Y3Pd4 (R-3)
functional: r2SCAN
magnetization M: 0.0 μB per atom

Mn16Rh15AgSi16 (Cm)
functional: PBEsol
ΔEf: -0.5 eV per atom

CdP4 (P21/c)
functional: HSE06 with spin-orbit coupling where it matters, at 300 K
m*_DOS,h (HSE06): 0.31 m₀

olivine-type Ca2SiS4, neutral sulfur-site vacancy, sulfur chemical potential at its upper limit
functional: r2SCAN
ΔEf: 3.4 eV

Ta2WOs (Fm-3m)
functional: r2SCAN
rigidity modulus: 144 GPa
modulus of elasticity in tension: 370 GPa

Rb2MnF4 (I4/mmm)
functional: r²SCAN+U+rVV10
rigidity modulus: 20 GPa
modulus of elasticity in tension: 52 GPa

Hf2NbGe2 (P4/mbm), (310) surface
functional: r²SCAN+rVV10
surface energy per unit area: 2.5 J/m²

Tl2SnO3 (Pnma)
functional: HSE06
computed electronic band gap: 2.0 eV

Ca8Ge7VO24 (P-1)
functional: r²SCANh
theoretical density: 5.09 g/cm3
signed distance to the hull of all other phases (positive above): 56 meV per atom

SrYCuTe3 (Pnma)
functional: HSE06
computed electronic band gap: 1.2 eV

TiIn31P32 (P-43m)
functional: r2SCAN
theoretical density: 4.65 g/cm3
signed distance to the hull of all other phases (positive above): 27 meV per atom
cohesive energy (E_coh): 3.31 eV per atom

LiMg3(PO4)(P2O7) (Pnma)
functional: r2SCAN
ΔEf: -2.8 eV per atom

olivine-type NaHoGeO4
functional: r2SCAN
atomic volume: 14 Å³ per atom
measured: volume = 13.85 Å³/atom (diffraction)

Zr3Ru (I-42m), (110)-oriented surface, slab: large
functional: r2SCAN
r2SCAN Ead(H2O): -1.10 eV
r2SCAN Ead(NH3): -1.26 eV
r2SCAN adsorption energy difference (H2O minus NH3): 0.163 eV

ordered Mn3Ge0.5Si0.5 (C2/m)
functional: r2SCAN
atomic volume: 13 Å³ per atom

AgZn3GaS5 (C222_1)
functional: HSE06
computed lowest direct bandgap: 2.52 eV

TbTiP (P4/nmm)
functional: r2SCAN
rigidity modulus: 66 GPa
modulus of elasticity in tension: 165 GPa

HfZrSeS5 (Pm)
functional: DD-r²SCANH with spin-orbit coupling
computed electronic band gap: 2.1 eV

PaMnSi2 (Cmcm)
functional: r²SCAN+rVV10
largest atom-resolved magnetic moment: 2.76 μ_B
volume magnetization μ0M: 0.00 T
magnitude of the spin polarisation of the Fermi-level density of states: 0.00 %
FM stabilisation energy against the most favourable competing order: -29 meV per magnetic atom

Cu2GeO3 (Cc), substitutional chromium impurity at the germanium site
functional: the study of a defect (r²SCAN, against HSE06's band edges)
E_form (mid-gap Fermi level, growth conditions favoring the defect): 0.27 eV

Sc2TiO5 (Cmc2_1), native titanium interstitial
functional: the study of a defect in DD-RSH-CAM (with r²SCAN's lattice and size correction)
DD-RSH-CAM donor ionization energy: 1.16 eV

Ba3GeO5 (I4/mcm), (101)-oriented surface
functional: r2SCAN
remark: may be polar
surface energy per unit area: 1.0 J/m²

HgAs2 (P-3m1)
functional: QSGW with the vertex
vertex-corrected QSGW band gap: 0.86 eV
minimum direct band gap from QSGW with vertex corrections: 1.62 eV

MgHgZn2Se4 (I-42m)
functional: G0W0 with spin-orbit coupling
computed electronic band gap: 2.2 eV